- Ag3AuSe2 (I4132): hybrid DFT (HSE06) calculated E_g (direct) 0.89 eV, calculated E_g^SOC 0.91 eV, calculated SOC-corrected minimum direct gap 0.91 eV; vs measured: band gap 0.9 eV (powder, diffuse reflectance)